Computed values

* LiCl (P63mc): DFT-r2SCAN V/N 20.4 Å^3/atom [experimental value: LiCl (Fm-3m): volume 17.00 Å³/atom (diffraction)]
* alpha-Zr(SO4)2: G0W0@r2SCAN (with r2SCAN's spin-orbit coupling added) computed spin-orbit-corrected G0W0 minimum direct gap 6.70 eV, lowest direct bandgap relative to the fundamental bandgap (one-shot GW with spin-orbit interaction) 0.02 eV
* BaMo3O10 (P21/c), Nb-on-Mo substitution: the study of a defect in HSE06 (with r2SCAN's lattice and size correction) HSE06 donor ionization energy 2.24 eV, HSE06 defect acceptor level above the VBM 1.65 eV, HSE06 energy separation between the deepest defect level and the nearest band edge 1.65 eV
* Be8AlSn7As16 (I-4): r2SCANh magnetic moment per atom 0.00 μB/atom
* Sn3S4 (R-3m), (0001) slab: r2SCAN+rVV10 surface energy σ 0.16 J/m^2
* WSe2 (P63/mmc), interstitial N: r2SCAN+rVV10, against HSE06's band edges (remark: relaxed again to a volume 9% larger than its try's) donor depth below E_c 1.40 eV, acceptor ionization energy 0.65 eV, distance of the deepest charge transition level from the closer band edge 0.65 eV
* Ga9As8N (P1): DFT-r2SCAN bulk modulus B_0 78 GPa
* Hf3GeN (Cmcm), interstitial S: DFT-r2SCAN ΔM_tot of the cell on adding one S atom 0.00 Bohr magnetons
* Ge2N3H (Cmc21): r2SCAN+rVV10 depth of the in-gap state of the self-trapped hole 1.07 eV, E_ST (hole) 0.32 eV
* Na3ZrNbSi3O12 (Cc), (10-1) slab: r2SCAN+rVV10 surface energy σ 1.20 J/m^2
* ZnSb2Te4 (R-3m): r2SCAN+D4 V/N 30.3 Å^3/atom
* chromatite (CaCrO4), (100) slab, spin-unpolarized: DFT-r2SCAN surface energy σ 0.37 J/m^2
* Tm2Cu2Hg (P4/mbm), (210) slab: DFT-r2SCAN WF 4.04 eV
* CsRuS2 (C2/c): DFT-r2SCAN maximum on-site magnetic moment 0.81 Bohr magnetons, μ_0M_s 0.00 T, energy by which FM order is favored over the best competing order -36 meV per magnetic atom
* ZrAgCd (P63/mmc): DFT-r2SCAN bulk modulus B_0 102 GPa
* beta-Mn2V2O7 (C2/m): r2SCAN+U+rVV10 magnetic moment per atom 0.91 μB/atom